DFT results

Ru₂IrNi (Pmm2) / r2SCAN / density of states within about 0.2 eV of the Fermi level 1.124 states/eV per atom / mean Fermi velocity 3.646 10⁵ m/s / Drude plasma energy (mean over directions) 6.354 eV / resistivity times mean free path, ρλ (mean over directions) 5.702 10⁻¹⁶ Ω m²
WV₃N₄ (Pmm2) / MS2 (remark: doubtful: it includes the strain energy of another functional's geometry) / energy of formation -1.06 eV/atom
wurtzite zinc(II) sulfide, uniaxial strain ε = +2.4% along [112̄0] / r2SCAN / volume 19.8 Å³/atom; vs expt.: unstrained ZnS (P63mc): volume 19.81 Å³/atom (diffraction)
SrCO₃ (strontium carbonate) (R3m), uniaxial strain ε = -0.75% along [0001] / PBEsol / energy relative to the unstrained cell 0.142 meV/atom / uniaxial stress, positive in tension -0.322 GPa
YScCu₂ (P4/mmm) / HSEsol / calculated band gap 0.00 eV
YAlO3 (Pmc21) / vdW-DF-cx / mean electron mass 0.88 m_e
GdIr (P6₃/mmc) / r2SCAN / net moment 3.51 μB/atom
CoGe₂Al₆ (P6̄2m) / SevenNet-0 (machine-learned potential) / energy of formation -0.19 eV/atom
Hg₃In₃As₂PSe₃ (Cm), +4.5% (010) biaxial strain, out-of-plane dimension fixed / AM05 / energy relative to the unstrained cell 41.67 meV/atom / mean in-plane stress, positive in tension 4.650 GPa
RbAgTe (P-6m2) / LDA / calculated smallest direct gap 0.481 eV
Mg₂Hf₂Ti (I4/mmm) / r2SCAN / energy of formation 0.02 eV/atom
ZrAg₂In (P4mm) / MS1 / energy of formation -0.17 eV/atom
Zr₄RuCu (Cmmm), (100) plane strained biaxially by -0.5% / HISS / density of states within about 0.2 eV of the Fermi level 0.488 states/eV per atom / energy relative to the unstrained cell 0.677 meV/atom / mean in-plane stress, positive in tension -1.117 GPa
Y2NBi (P4/nmm), -2% biaxial strain in the (110) plane / PBEsol (remark: without LO-TO splitting) / top optical phonon 518 cm-1
ZrMoSi (P6̄2m) / HSE12s / density of states within about 0.2 eV of the Fermi level 0.904 states/eV per atom
KSnH (Ama2), -1% biaxial strain in the (001) plane / HSE06 / volume 27.9 Å³/atom